crystal & space group & functional & average volume per atom [Å^3/atom] & measured \\
\hline
In3Au2PtMg3 & No. 189 & PBE & 20.4 & - \\
wurtzite-stannite CdCu2GeS4 & - & r²SCAN & 19.8 & volume = 19.85 Å³/atom (diffraction) \\
Cu2MnAl Heusler alloy & Fm-3m & r²SCAN & 12.9 & volume = 13.17 Å³/atom (diffraction) \\
NaNbSi2O7·3H2O & No. 1 & r²SCAN & 9.7 & - \\